Calculated properties

compound; space group; case; theory; remark; result; lab value
SnSiGe2; P31m; -1.5% biaxial strain in the (0001) plane; PBEsol; -; "cell parameter a 7.009 Å; c 6.832 Å; crystal density 5.005 g/cc; average nearest-neighbor distance ⟨d_NN⟩ 2.439 Å; shortest Si–neighbor distance in the first coordination shell 2.396 Å; longest Si bond length in the first coordination shell 2.524 Å"; -
Cl₃Si; C2/m; +4.5% shear strain between [010] and [100]; LDA; -; "energy difference ΔE with respect to the unstrained lattice 1.308 meV atom⁻¹; shear stress component 0.364 GPa"; -
MgTe₃; P4̄2₁m; -; PBEsol; -; E_form -0.23 eV atom⁻¹; -
α-quartz SiO2; P3221; -0.5% biaxial strain in the (0001) plane; PBE+D4; doubtful: the differences between the cells may be largely numerical noise or rounding; directionally averaged hole effective mass (harmonic mean) 3.284 m_0; -
Co₄Fe₃Pt; Cmmm; -; PBEsol; -; net magnetic moment μ 1.89 μB/atom; -
Co2ZrPt2; I4/mmm; -; MACE-MPA-0 (machine-learned potential); without LO-TO splitting; maximum zone-center phonon frequency (no LO-TO splitting) 186 1/cm; -
AuGaTe₂; R3m; on the lattice of AuInTe2; r²SCAN; -; avg. Fermi velocity v_F 3.472 10⁵ m/s; -
β-CSi; -; +1.5% biaxial strain in the (001) plane; revPBE; without LO-TO splitting; maximum zone-center phonon frequency (no LO-TO splitting) 748 1/cm; unstrained CSi (3C (zinc blende), F-43m): highest zone-centre phonon = 797.5 cm⁻¹ (292 K, FTIR reflectance)
GaAl2SbAs2; I-4m2; -; PBE; -; "C13 41.51 GPa; C33 91.19 GPa; C44 43.75 GPa; Poisson's ratio from the Hill-averaged bulk and shear moduli 0.248; calculated Vickers hardness (empirical relation) 5.297 GPa; longitudinal wave velocity of the polycrystalline aggregate 4.966 km s⁻¹"; -
cubic BaO₃Zr; -; -; PBEsol; -; B_0 164 GPa; -
Ba₂BiNbO₆; P4/mmm; at 4 GPa; PBEsol; -; V/N 15.2 Å³ per atom; -
MoNbS₂Se₂; P3m1; -; PBEsol; -; density of states N(E) averaged over approximately E_F ± 0.2 eV 0.471 states/eV per atom; -
MoO₆W; P2₁; +0.8% biaxial strain in the (001) plane; PET-MAD-S 1.6 (machine-learned potential); without LO-TO splitting; maximum zone-center phonon frequency (no LO-TO splitting) 992 1/cm; -
LiSbCr4O8; Imm2; -; r²SCAN; doubtful: it includes the strain energy of another functional's geometry; E_form -2.16 eV atom⁻¹; -
Bi₆NaY; P4/mmm; -1% biaxial strain in the (001) plane; PBEsol; doubtful; energy difference ΔE with respect to the unstrained lattice 0.527 meV atom⁻¹; -
B2 TiZn; Pm3̄m; -; revPBE; -; V/N 15.8 Å³ per atom; -